Simulation summary

formula	symmetry	case	functional	remark	result	experiment
β-Li2TiO3	C2/c	+2% biaxial strain in the (100) plane, other dimensions held	PBEsol	-	computed minimum direct band gap 3.244 eV	-
Ga3In2P5	#160	-	r²SCAN+rVV10	-	computed minimum direct band gap 1.198 eV	Ga0.6In0.4P (alloy, F-43m): optical gap 1.85 eV (continuous film 3-3.5 nm thick on GaP(111), ion-implanted and annealed, light absorption edge extrapolation)
CSi11	C222	-	PET-OMat-S (machine-learned potential)	-	cell volume per atom 14 Å^3/atom	-
FeMnPtO4	#74	-	PBE+U	-	highest spin moment of any atom 4.550 μB	-
ZrSi5N8	#6	-0.8% isotropic strain within the (100) plane	PBE	-	computed electronic band gap 2.6 eV	-
fcc Co	-	-	PBE	-	Debye characteristic temperature from elastic data 509.6 K	Debye temperature 410 K (cubic)
InZnGaO4	#160	-	LDA	-	computed minimum direct band gap 1.255 eV	InZnGaO4 (R-3m): band gap 3.27 eV (powder, optical gap)
NbHf3N4	#166	-	revTPSS	doubtful: it includes the strain energy of another functional's geometry	ΔHf -1.7 eV per atom	-
Tl9Sb2AsS9	#156	+2% isotropic strain within the (11-20) plane	PBE	-	cell volume per atom 31 Å^3/atom	-
Al2InSb3	#8	-	HSE06@PBE	-	computed electronic band gap 1.1 eV	-
Ga2InAs2Sb	#44	-	PET-OMat-S (machine-learned potential)	-	minimum optical phonon frequency ω_min at the Γ point (imaginary modes negative) 49.59 cm⁻¹	-
Ti2WTaN4	#156	under uniaxial strain of +0.8% in the [0001] direction	CHGNet 0.3.0 (machine-learned potential)	-	cell volume per atom 10 Å^3/atom	-
MnLiO2	#2	-3% isotropic strain within the (001) plane	PBE	-	me* 1.89 m_0	-
InRbSiO4	#173	-	MACE-MPA-0 (machine-learned potential)	-	ΔHf -2.3 eV per atom	-
Al2Nb	#180	-	PBEsol	-	cell volume per atom 17 Å^3/atom	-
GaAl3Sb2As2	#42	+0.8% isotropic strain within the (001) plane	PBE	-	cell volume per atom 27 Å^3/atom	-